With SevenNet-l3i5 (machine-learned potential), we obtain for LuNbSe4 (C2/c) a volume per atom of 24.5 Å^3/atom. Calculations on orthorhombic perovskite lanthanum scandate with SevenNet-0 (machine-learned potential) yield a volume per atom of 13.6 Å^3/atom. Measurements on it find a volume of 13.31 Å³/atom (diffraction). With DFT (r2SCAN), we obtain for barium hexafluorostannate (Fm-3m) (+1.6% isotropic strain within the (001) plane) a volume per atom of 24.4 Å^3/atom. Calculations on AlBN2 (Pm) with rVV10 yield a volume per atom of 9.8 Å^3/atom. Calculations on InAlP2 (P-4m2) (at 1.5 GPa) with MS0 yield a volume per atom of 22.7 Å^3/atom. With DFT (r2SCAN), we obtain for KBe2BO3F2 (R32) (-0.75% biaxial strain in the (10-10) plane) a volume per atom of 11.5 Å^3/atom. Experimentally, unstrained KBe2BO3F2 (R32) has a volume of 11.78 Å³/atom (diffraction). Calculations on BrIPb (P21/m) with r2SCAN+rVV10 yield a volume per atom of 39.5 Å^3/atom. Calculations on Mo (Im-3m) (+0.8% biaxial strain in the (111) plane) with DFT-LDA yield a volume per atom of 15.2 Å^3/atom. As measured, unstrained Mo (Im-3m) has a volume of 15.57 Å³/atom (diffraction).